MgZn3S4 in Amm2; PBE+D3(BJ); ΔEf -1.03 eV per atom
As1 Bi2 Sb1 Se3 Te3, ultrathin sheet; DFT (PBEsol) (remark: doubtful); EA 4.79 eV
R-phase BiFeO3, ε_[0001] = +2%, uniaxial; DFT (PBEsol) (remark: not the ground state); D(E) averaged from about 0.2 eV below to about 0.2 eV above EF 0.616 states/eV per atom; spin polarization P close to the Fermi level -62.89 %; maximum local spin moment 2.853 μ_B; vs expt.: unstrained BiFeO3 (rhombohedrally distorted perovskite, R3c): ordered moment 4.11 μB (single crystal, for Fe)
L12 LuAl3; DFT (PBE); atomic volume 18.4 Å³/atom
monoclinic Hf1 O4 Ti1 in Pc, no. 7, uniaxial strain ∥ [001]: +1.5%, transverse dimensions constant; r2SCAN meta-GGA; directionally averaged hole effective mass (harmonic mean) 1.210 mₑ; strain-induced change in total energy 2.718 meV per atom; longitudinal stress in uniaxial tension (+) or compression (−) 5.881 GPa
cubic Cd2 Li1 Pt1 in Fm-3m, no. 225; DFT (PBEsol); volumetric mass density 10.64 g/cc; ⟨dNN⟩ 2.787 angstrom; unit-cell edge length a 6.436 angstrom; ⟨dNN⟩ (Cd site, 8-fold coordination) 2.787 angstrom
orthorhombic O5 Ti1 W1 in Pmc2_1, no. 26; DFT (PBEsol); me* 1.00 mₑ
WMoReS6, sheet; DFT-LDA; work function Φ 4.47 eV
Ga4Se3S in P3m1; PET-MAD-S 1.6+D3(BJ) (machine-learned potential); ΔEf -0.72 eV per atom
Sn2S3Se, sheet, +1% biaxial strain in its plane; DFT (PBE) (remark: doubtful); E_vac − E_VBM 6.18 eV
SnGe3 in P3m1; DFT (PBEsol); unit-cell edge length a 4.155 angstrom; lattice constant c 20.61 angstrom; volumetric mass density 5.442 g/cc; ⟨dNN⟩ 2.519 angstrom
TlCu4Se3 in P4/mmm, -1% uniaxial strain along [001]; DFT-LDA; D(E) averaged from about 0.2 eV below to about 0.2 eV above EF 0.320 states/eV per atom; strain-induced change in total energy 0.296 meV per atom; longitudinal stress in uniaxial tension (+) or compression (−) -0.396 GPa
α-cristobalite SiO2 in P41212, -1.5% uniaxial strain along [001]; non-SCC DFTB (tight binding) (remark: without LO-TO splitting); highest-frequency Γ mode without LO–TO splitting 1173 1/cm; vs expt.: unstrained SiO2 (P41212): highest zone-centre phonon 1196 cm⁻¹ (powder, infrared spectroscopy)
3C-SiC in F-43m, no. 216, ε_[001] = -1.2%, uniaxial; GFN1-xTB (tight binding); atomic volume 11.2 Å³/atom; vs expt.: unstrained SiC (F-43m): volume 10.35 Å³/atom (diffraction)
CoPtSi4 in R-3m; PET-OMat-S (machine-learned potential); lowest Γ-point phonon frequency excluding acoustic modes (imaginary reported as negative) 32.44 1/cm
MgCdZn2O4 in Pmm2, -3% biaxial strain in the (100) plane, other dimensions held; DFT-LDA; me* 0.18 mₑ
rhombohedral Ge1 Mn1 O3 in R3c, no. 161; r2SCAN meta-GGA (remark: not the ground state); ΔEf -1.85 eV per atom
D019 Ti3In in P6_3/mmc, no. 194; revPBE (remark: doubtful); D(E) averaged from about 0.2 eV below to about 0.2 eV above EF 0.849 states/eV per atom
TiTa in Pmmn; revPBE; D(E) averaged from about 0.4 eV below to about 0.4 eV above EF 1.247 states/eV per atom
Ge5Si in Imm2; mBJ (remark: doubtful); me* 0.15 mₑ
trigonal Ge1 Si5 in P3m1, no. 156; PBE0; theoretical band gap 1.77 eV
orthorhombic Co1 Mn1 Ni6 in Pmm2, no. 25; DFT (PBEsol); ΔEf -0.02 eV per atom
half-Heusler YNiBi in F-43m; CHGNet 0.3.0+D3(BJ) (machine-learned potential); lowest Γ-point phonon frequency excluding acoustic modes (imaginary reported as negative) 101.8 1/cm
Cu; GFN1-xTB (tight binding); longitudinal sound velocity vl (polycrystalline) 3.590 km/s; transverse acoustic velocity vT in polycrystalline form 1.587 km/s; θD from the mean sound velocity 221.4 K; vs expt.: longitudinal speed of sound 4760 m/s (298 K, annealed), transverse speed of sound 2260 m/s (mean value), Debye temperature 343 K (low-temperature value)
monoclinic Mo3 O12 W1 in Pm, no. 6, biaxially strained by -0.5% in the (001) plane; rev-vdW-DF2; distance from W to its farthest first-shell neighbor 2.048 angstrom; relative change in the (001) interplanar spacing 0.832 %
trigonal Al2 Ga1 N4 Sc1 in P3m1, no. 156, biaxially strained by -0.5% in the (0001) plane; PET-OMat-S (machine-learned potential); atomic volume 11.8 Å³/atom
Mo in Im-3m; DFT-LDA; atomic volume 15.0 Å³/atom; vs expt.: volume 15.57 Å³/atom (diffraction)
L12 Cu3Ag in Pm-3m, no. 221; DFT (PBEsol) (remark: doubtful); average vF 8.630 10⁵ m/s
AgNO2 in Imm2, +2.4% uniaxial strain along [100], other dimensions held; r2SCAN+D3(BJ); me* 1.67 mₑ
cubic Br6 K2 Se1 in Fm-3m, no. 225, at 2 GPa; DFT (PBE); theoretical lowest direct bandgap 1.841 eV
sinoite (Si2N2O); vdW-DF (remark: doubtful); directionally averaged hole effective mass (harmonic mean) 4.118 mₑ
T1-phase NaNbO3, biaxially strained by -4.5% in the (001) plane; MS2; theoretical lowest direct bandgap 2.006 eV; vs expt.: unstrained NaNbO3 (Pbcm): smallest direct gap 4.45 eV (295 K, spectroscopic ellipsometry)